Q: What does PBE give for Fe2Co3Pd3 (Pmmm)?
A: The electronic DOS in a window of about ±0.2 eV centered on the Fermi energy is 0.876 states/eV per atom, the spin polarisation near the Fermi level is -66.22 % and the maximum atom-resolved spin moment is 3.056 Bohr magnetons.

Q: What does PET-OMat-S (machine-learned potential) give for rock-salt cesium chloride (Fm-3m)?
A: The isotropic aggregate VP is 2.582 km/s, the speed of sound (shear waves, polycrystal) is 1.396 km/s and the Debye characteristic temperature from elastic data is 131.0 K.
When CsCl (CsCl type, Pm-3m) is measured, the longitudinal speed of sound is 2.809 km/s (298 K, Hill average from single-crystal constants, ultrasonic pulse) and the transverse speed of sound is 1.586 km/s (298 K, Hill average from single-crystal constants, ultrasonic pulse). When CsCl (Pm-3m) is measured, the Debye temperature is 168 K.

Q: What does EAM (force field) give for Fe4Co3Pd (P4/mmm) (remark: doubtful: it relaxed to a cell whose proportions differ from the given one's by over 8%)?
A: The atomic volume is 12 Å^3/atom.

Task: estimate the PBE result for SrSnZr2O6 (P4/mmm) (remark: doubtful: it includes the strain energy of another functional's geometry).
Answer: E_form -2.8 eV atom⁻¹

Q: What does LDA give for Mg2SnSiAs4 (I-4) (-3% biaxial strain in the (110) plane)?
A: The calculated electronic band gap is 1.1 eV.

Q: What does HSEsol give for bismuth antimonate (Pnna) (P = 5 GPa)?
A: The calculated direct gap Eg,dir is 4.366 eV.

Q: What does HSE06 give for barium iron tantalate (Fm-3m)?
A: The calculated electronic band gap is 2.7 eV.

Q: What does PBEsol give for Sc3In2Al3N8 (Cm) (Cm order with 67% unlike pairs) (remark: doubtful)?
A: The me* is 1.20 m_e.

Q: What does PET-OMat-S (machine-learned potential) give for a 2D slab of W2Se3S (uniaxial strain εxx = +2%, x ∥ shortest lattice vector)?
A: The strain-induced change in total energy is 4.061 meV atom⁻¹ and the σ2D (uniaxial, tensile positive) is 2.050 N/m.

Task: estimate the PET-OMat-S (machine-learned potential) result for lanthanum oxyselenide (P-3m1) (-1% uniaxial strain parallel to [0001]).
Answer: atomic volume 21 Å^3/atom
Measurements on unstrained La2O2Se (P-3m1) find a volume of 20.44 Å³/atom (diffraction).

Q: What does MEAM (force field) give for 15R-SiC (R3m)?
A: The atomic volume is 10 Å^3/atom.
In experiments on SiC (P3m1), the volume is 10.34 Å³/atom (diffraction).

Task: estimate the r2SCAN result for Ca3PbF8 (P4/mmm) (+5.4% [110]/[001] shear strain).
Answer: calculated electronic band gap 5.0 eV

Q: What does LDA give for MnNiP (Pnma)?
A: The atomic volume is 11 Å^3/atom.

Q: What does SevenNet-l3i5 (machine-learned potential) give for zinc-blende CdTe (F-43m)?
A: The atomic volume is 36 Å^3/atom.
Measurements on it find a volume of 34.01 Å³/atom (diffraction).

Q: What does PBE give for Hf2SnSiO8 (I-4m2) ((001) in-plane biaxial strain of -1.5%)?
A: The me* is 0.55 m_e.

Q: What does PBE give for AuBiSe2 (P3m1) (at 2 GPa)?
A: The electronic DOS in a window of about ±0.2 eV centered on the Fermi energy is 0.171 states/eV per atom.

Q: What does PBEsol give for TaNbMoP3 (P3m1) ((0001) in-plane biaxial strain of +1%)?
A: The atomic volume is 15 Å^3/atom.

Task: estimate the r2SCAN result for cubic gallium(III) phosphide (using the AlP cell parameters).
Answer: me* 0.30 m_e
Experimentally, GaP (F-43m) has an electron mass of 0.25 m_e (n-type, cyclotron mass, B along [100], pulsed-field cyclotron resonance).

Q: What does LDA give for Sc2LaAlO6 (R3) (at 9 GPa)?
A: The calculated direct gap Eg,dir is 4.195 eV.

Q: What does PBE+U give for KVOF3 (C2/m)?
A: The atomic volume is 16 Å^3/atom.

Task: estimate the MACE-MPA-0 (machine-learned potential) result for InGaN2 (P3m1) (-1.5% strain along the [11-20] axis, no transverse cell relaxation) (remark: without LO-TO splitting).
Answer: top zone-centre optical mode 645 1/cm

Q: What does r2SCAN give for TaNb3O8 (Cmmm) (+5.4% [010]/[100] shear strain)?
A: The electronic DOS in a window of about ±0.4 eV centered on the Fermi energy is 0.348 states/eV per atom, the strain-induced change in total energy is 5.007 meV atom⁻¹ and the shear stress component is 2.587 GPa.

Q: What does PBE0 give for NaCl-type lanthanum phosphide (remark: doubtful: the step to a band edge, which was taken from another method's bands, may not hold here)?
A: The calculated direct gap Eg,dir is 1.172 eV.

Q: What does PBE give for HfSi3C2Ge2 (P3m1)?
A: The a is 3.224 Å, the lattice parameter c is 13.62 Å, the mass density is 5.854 g/cm3, the mean NN distance is 2.125 Å, the d_min(Hf–first shell) is 2.236 Å and the longest center-to-vertex distance in the Hf coordination polyhedron is 2.236 Å.

Task: estimate the r2SCAN result for CdZnIn4O8 (F-43m) (+1.5% uniaxial strain parallel to [001]).
Answer: mass density 6.739 g/cm3, mean NN distance 2.132 Å, d_min(Cd–first shell) 2.177 Å, longest center-to-vertex distance in the Cd coordination polyhedron 2.177 Å and average strain perpendicular to the loading direction -0.564 %

Task: estimate the PBEsol result for Pt7Au (Fm-3m).
Answer: electronic DOS in a window of about ±0.2 eV centered on the Fermi energy 1.506 states/eV per atom, Hill-averaged shear modulus GH 65.04 GPa, Hill-averaged Young's modulus 180.7 GPa, c11 327.4 GPa, c12 244.8 GPa and c44 88.20 GPa

Task: estimate the r2SCAN result for Ba3TaRu2O9 (P4/mmm) (remark: not the ground state).
Answer: calculated electronic band gap 0.0 eV

Q: What does PET-OMAD-S (machine-learned potential) give for HfMoCO (P3m1)?
A: The atomic volume is 11 Å^3/atom.

Q: What does rVV10 give for GeGa2Sb2Se7 (P3m1)?
A: The atomic volume is 25 Å^3/atom.

Q: What does PBE0@PBE give for GeSi2O6 (C222) ((100) in-plane biaxial strain of +3.6%)?
A: The calculated direct gap Eg,dir is 6.902 eV.

Q: What does HSEsol give for MgCd2CoO4 (Cm) (-1.5% uniaxial strain along [001])?
A: The total magnetic moment per atom is 0.0 μB/atom.

Q: What does SCAN give for thallium lead iodide (Pm-3m)?
A: The me* is 0.16 m_e.